First-principles data

rVV10 run on InSb2Se4Br (space group No. 12) finished: lattice constant a = 21.115 Å, lattice constant b = 4.111 Å, lattice constant c = 12.091 Å, cell angle β = 118.25 degrees; vs experimental value: a = 20.772, b = 4.002, c = 11.939 Å (293 K, X-ray diffraction, on the paper's own axes)
r²SCAN+D4 run on Sn2Rh (space group No. 140) finished: lattice constant a = 6.412 Å, lattice constant c = 5.686 Å; vs experimental value: a = 6.41, c = 5.656 Å (C16, phase stable above 500 C)
r²SCAN run on BeAlSiO5H (space group No. 14) finished: lattice constant a = 4.629 Å, lattice constant b = 14.327 Å, lattice constant c = 4.780 Å, cell angle β = 100.27 degrees; vs experimental value: c = 4.633 Å (euclase, monoclinic, single crystal, 300 K, P21/a setting, single-crystal XRD, on the paper's own axes)
r²SCAN+D3 run on chalcopyrite FeAgSe2 finished: lattice constant a = 5.894 Å, lattice constant c = 10.844 Å
r²SCAN run on Hf3Si2 (space group No. 127) finished: lattice constant a = 7.002 Å, lattice constant c = 3.663 Å; vs experimental value: a = 6.988, c = 3.675 Å (X-ray diffraction)
vdW-DF-cx run on CsCl-type ZnTm finished: lattice constant a = 3.467 Å; vs experimental value: a = 3.516 Å (CsCl type, 298 K)
vdW-DF3-opt2 run on TiCu2Rb2S4 (space group No. 132) finished: lattice constant a = 5.562 Å, lattice constant c = 13.093 Å; vs experimental value: a = 5.605, c = 13.154 Å (153 K, X-ray diffraction)
r²SCAN run on Al14Ca12O33 (space group No. 82) finished: lattice constant a = 11.997 Å, lattice constant c = 11.897 Å
r²SCANh run on Heusler Pd2HfAl (space group Fm-3m) finished: lattice constant a = 6.378 Å; vs experimental value: a = 6.37 Å (L2_1, polycrystal, powder XRD Rietveld)
GGA-PBEsol run on Zr5Ge3 (space group P63/mcm) finished: lattice constant a = 8.013 Å, lattice constant c = 5.553 Å; vs experimental value: a = 7.99 Å
r²SCAN+D4 run on In2La2BaSe7 (space group No. 55) finished: lattice constant a = 12.166 Å, lattice constant b = 12.995 Å, lattice constant c = 4.211 Å
r²SCAN0 run on CuCaP2O7 (space group No. 14) finished: lattice constant a = 5.198 Å, lattice constant b = 8.018 Å, lattice constant c = 13.226 Å, cell angle β = 111.51 degrees